## NiPdRu₂Sn₄Ta₄ in I4̄, no. 82
DFT (r2SCAN) results
ΔE_f: -0.29 eV per atom

## BaMn2F6 in P-31m, spins 120° spiral
hybrid DFT (HSE06) results
maximum site-projected spin moment: 4.641 μB
ΔE vs. the calculation with initially parallel spins: -0.506 meV per Mn atom

## NbPt₂SSe₄Te in Cm, no. 8
BLYP results
average DOS within approximately ±0.2 eV of the Fermi level: 0.320 states/eV per atom

## Na₂O₄RbTc in I4̄, no. 82
hybrid DFT (HSE06) results
average volume per atom: 17.2 Å^3/atom

## AlPt in R3̄m, no. 166
DFT (LDA) results
computed energy gap: 0.00 eV
experiment: AlPt (P213): band gap = 0 eV (a metal, no gap)

## SrRuO3 in P63mc, at 15 GPa
HSEsol results
average volume per atom: 11.4 Å^3/atom
experiment: SrRuO3 (Pnma) at ambient pressure: volume = 12.08 Å³/atom (diffraction)

## Al₄Ga₂LuP₇ in Imm2, no. 44, under 1 GPa pressure
DFT-PBEsol results
hole effective mass (harmonic mean over directions): 0.490 m_0

## CoAl3 in P63/mmc, +2.25% uniaxial strain along [0001]
DFT-PBEsol results
average DOS within approximately ±0.2 eV of the Fermi level: 0.222 states/eV per atom
E(ε) − E(0): 5.906 meV atom⁻¹
σ (uniaxial, tension positive): 5.925 GPa

## Al₃B₅N₈ in P6̄m2, no. 187, under 2 GPa pressure
MACE-MPA-0+D3(BJ) (machine-learned potential) results
average volume per atom: 10.7 Å^3/atom

## In₂S₂Se in I4₁md, no. 109
hybrid DFT (HSE06) results
computed energy gap: 2.74 eV

## STe₅Zr₄ in C2/m, no. 12
BEEF-vdW results
remark: doubtful: it includes the strain energy of another functional's geometry
ΔE_f: -0.99 eV per atom

## SiO2 in P6322
MVS results
average electron effective mass: 0.58 m_0
experiment: SiO2 (amorphous): electron mass = 0.5 m_e (film, tunnelling effective mass, thermally grown thin oxide, Fowler-Nordheim tunnelling)

## La₂O₇Si₂ in C2/m, no. 12
hybrid DFT (HSE06) results
computed energy gap: 6.27 eV

## 2H-BaNiO₃, biaxial ε_∥ = +2%, (0001) plane
DFT-PBEsol results
remark: doubtful: two programs disagree under PBEsol
E(ε) − E(0): 6.204 meV atom⁻¹

## HgMn₃S₂Te₂ in R3m, no. 160
MACE-MPA-0 (machine-learned potential) results
lowest ω_opt(Γ) (< 0 if imaginary): 25.91 cm⁻¹

## Al₃As₃Ga₄P₄ in R3m, no. 160
PET-OMAD-S (machine-learned potential) results
Hill shear modulus: 40.68 GPa
Young's modulus (Voigt–Reuss–Hill average): 103.1 GPa
single-crystal elastic constant C11: 136.5 GPa
single-crystal elastic constant C12: 47.06 GPa
single-crystal elastic constant C13: 37.62 GPa
single-crystal elastic constant C33: 146.9 GPa